DFT results

Q: What does r2SCAN meta-GGA give for WP2 (space group Cmc21)?
A: The unit-cell parameter a is 3.182 Å, the length of lattice vector b is 11.17 Å, the c-axis lattice parameter is 4.991 Å, the ρ$_{calc}$ is 9.202 g/cm^3, the mean nearest-neighbor separation is 2.267 Å and the minimum first-shell coordination distance d$_{min}$ of P is 2.158 Å.
In experiments on WP2 (Cmc21), a = 3.164, c = 4.98 Å (orthorhombic Cmc2_1, powder X-ray diffraction, on the paper's own axes) and the density is 9.17 g/cm³ (MoP2 type).

Task: estimate the OFR2 result for Mg2Sc2Ni (space group I4/mmm).
Answer: volume 19.7 Å³ per atom

Task: estimate the HSE06 hybrid DFT result for ZnAg$_{2}$SiS$_{2}$TeSe (space group Cm, monoclinic).
Answer: electron band mass 0.18 m0

Q: What does r2SCAN meta-GGA give for Hf2N2S (space group Immm) (-3.6% uniaxial strain along [010])?
A: The energy relative to the unstrained structure is 17.05 meV atom⁻¹ and the uniaxial stress σ (positive in tension) is -8.964 GPa.

Task: estimate the r2SCAN meta-GGA result for HgP$_{2}$ (space group I4$_{1}$22, tetragonal).
Answer: volume 22.6 Å³ per atom

Task: estimate the WC result for Li$_{2}$Te (space group P4/nmm, tetragonal).
Answer: theoretical electronic band gap 1.94 eV

Task: estimate the GW (G0W0@r2SCAN) result for chalcopyrite SnZnN$_{2}$.
Answer: theoretical E$_{g}$ (direct) 0.946 eV

Task: estimate the r2SCAN+SOC result for VTaMo$_{2}$C$_{4}$ (space group R$\bar{3}$m, rhombohedral) (in the Ti$_{2}$TaVC$_{4}$ lattice).
Answer: mean density of states in a window of roughly ±0.2 eV centred on E$_{F}$ 0.517 states/eV per atom

Q: What does PET-MAD-S 1.6 (machine-learned potential) give for Sr$_{2}$SbSnP (space group P2$_{1}$/m, monoclinic)?
A: The bulk modulus B$_{0}$ is 35 GPa.

Task: estimate the r2SCAN meta-GGA result for In$_{2}$GeTe (space group I$\bar{4}$2d, tetragonal) ((001)-plane biaxial strain: +1.6%) (remark: without LO-TO splitting).
Answer: highest Γ-point phonon frequency 236 cm⁻¹

Task: estimate the SG4 result for La2YScO6 (space group R3).
Answer: m$_{h}$* (harmonic average over directions) 1.550 m0

Q: What does PET-OMAD-S (machine-learned potential) give for chalcopyrite GaCuS$_{2}$ (space group I$\bar{4}$2d, tetragonal)?
A: The volume is 18.3 Å³ per atom.
Experimentally, it has a volume of 18.72 Å³/atom (diffraction).

Task: estimate the non-SCC DFTB+LJ (tight binding) result for h-BN (under +3% shear between [11$\bar{2}$0] and [1$\bar{1}$00]).
Answer: theoretical electronic band gap 3.93 eV
In the lab, unstrained BN (hexagonal, P63/mmc) shows a band gap of 6.4 eV (approximate).

Q: What does r2SCAN+rVV10 give for Cr$_{2}$VTi$_{3}$N$_{6}$ (space group C2/m, monoclinic)?
A: The mean density of states in a window of roughly ±0.4 eV centred on E$_{F}$ is 0.427 states/eV per atom, the spin polarization near E$_{F}$ is 9.79 % and the largest atomic spin magnetic moment is 2.380 Bohr magnetons.

Task: estimate the HSE06 hybrid DFT result for Zn$_{3}$MnTe$_{4}$ (space group P$\bar{4}$2m, tetragonal) ((110)-plane biaxial strain: -0.8%).
Answer: strain component in the direction normal to (110) 0.633 %

Task: estimate the SevenNet-l3i5+D3(BJ) (machine-learned potential) result for Ag$_{2}$TeF$_{6}$ (space group P$\bar{3}$1m, trigonal).
Answer: volume 16.5 Å³ per atom

Task: estimate the DFT-LDA result for ordered Mg$_{0.5}$Hg$_{0.5}$S (space group Cm, monoclinic).
Answer: m$_{h}$* (harmonic average over directions) 0.329 m0

Task: estimate the WC result for AlPtSr$_{2}$ (space group R3m, rhombohedral).
Answer: volume 32.2 Å³ per atom

Task: estimate the rev-vdW-DF2 result for HfSr$_{2}$Se$_{4}$ (space group Pbam, orthorhombic) (remark: doubtful: it includes the strain energy of another functional's geometry).
Answer: formation energy per atom -1.78 eV/atom

Q: What does rev-vdW-DF2 give for Ge2STeSe2 (space group Cm)?
A: The formation energy per atom is -0.17 eV/atom.

Task: estimate the HSE06 hybrid DFT result for Cu2GeS2Te (space group Imm2) (-2% uniaxial strain along [010]).
Answer: theoretical electronic band gap 1.10 eV

Q: What does vdW-DF2 give for NiAs-type BaO ((10$\bar{1}$0)-plane biaxial strain: +2%)?
A: The lowest ω$_{opt}$(Γ) (< 0 if imaginary) is 67.89 cm⁻¹.

Task: estimate the r2SCAN meta-GGA result for Na$_{2}$KP (space group Pmmn, orthorhombic) (under biaxial strain of +1.5% in the (001) plane, other dimensions fixed).
Answer: lowest ω$_{opt}$(Γ) (< 0 if imaginary) 51.84 cm⁻¹

Q: What does GGA-PBEsol give for Ga$_{2}$AlAg$_{3}$S$_{6}$ (space group P31m, trigonal) (remark: doubtful)?
A: The m$_{h}$* (harmonic average over directions) is 0.546 m0.